[r²SCAN] PtAl₂MoO₆ in Cmmm, #65: volume per atom = 10 Å³ per atom
[rev-vdW-DF2] TlCdO₂Cl in Pmmn, #59: volume per atom = 19 Å³ per atom
[r²SCAN] K₃CuO₂ in P4₂/mnm, #136: volume per atom = 21 Å³ per atom
[r²SCAN+D4] C₄O₂N₄S₂ in Pnnm, #58: volume per atom = 15 Å³ per atom
[r²SCAN] Ac₂NiVO₆ in C2/m, #12: volume per atom = 12 Å³ per atom
[r²SCAN+U] Ac₂MnPdO₆ in R3̄, #148: volume per atom = 13 Å³ per atom
[r²SCAN] LaYPd₆ in P4/mmm, #123: volume per atom = 18 Å³ per atom
[r²SCAN] RbBe₂(BO₃)F₂ in R3̄c, #167: volume per atom = 12 Å³ per atom [experiment: RbBe2(BO3)F2 (C2): volume = 12.54 Å³/atom (diffraction)]
[GGA-PBE] CaMnF₄ in Cmc2₁, #36: volume per atom = 14 Å³ per atom
[r²SCANh] Ba2MgGe2O7 in P-421m: volume per atom = 16 Å³ per atom
[r²SCAN+rVV10] Cs₂ScIBr₆ in Fm3̄m, #225, spin polarisation off: volume per atom = 39 Å³ per atom
[r²SCAN+rVV10] CsGeIBr₂ in P4mm, #99: volume per atom = 36 Å³ per atom
[GGA-PBE] Be2(H2PO2)3(OH) in C2: volume per atom = 17 Å³ per atom
[r²SCAN+rVV10] Sr₂BiO₃I in P2₁/m, #11: volume per atom = 23 Å³ per atom
[r²SCAN] Y₄Rh₇Ge₆ in C2/m, #12: volume per atom = 18 Å³ per atom
[r²SCAN+D4] O₃N₂H₆S₄ in P1, #1: volume per atom = 14 Å³ per atom
[r²SCAN] Li4Mg3GeAs2 in P3m1: volume per atom = 18 Å³ per atom
[r²SCANh] CuCrO(PO4) in C2/c: volume per atom = 11 Å³ per atom
[r²SCAN] MnPt₆Cu in Fm3̄m, #225: volume per atom = 15 Å³ per atom
[r²SCAN+D4] P₂O₂Cl₂F₂ in P2₁/m, #11: volume per atom = 20 Å³ per atom
[r²SCAN+U+rVV10] MnScO₃ in P1̄, #2: volume per atom = 11 Å³ per atom
[r²SCAN] Mn₂PdF₆ in P3̄1m, #162: volume per atom = 13 Å³ per atom
[r²SCAN] Li₂Ag₅F₁₂ in P1̄, #2: volume per atom = 13 Å³ per atom
[r²SCAN] NpAu2Ge2 in I4/mmm: volume per atom = 20 Å³ per atom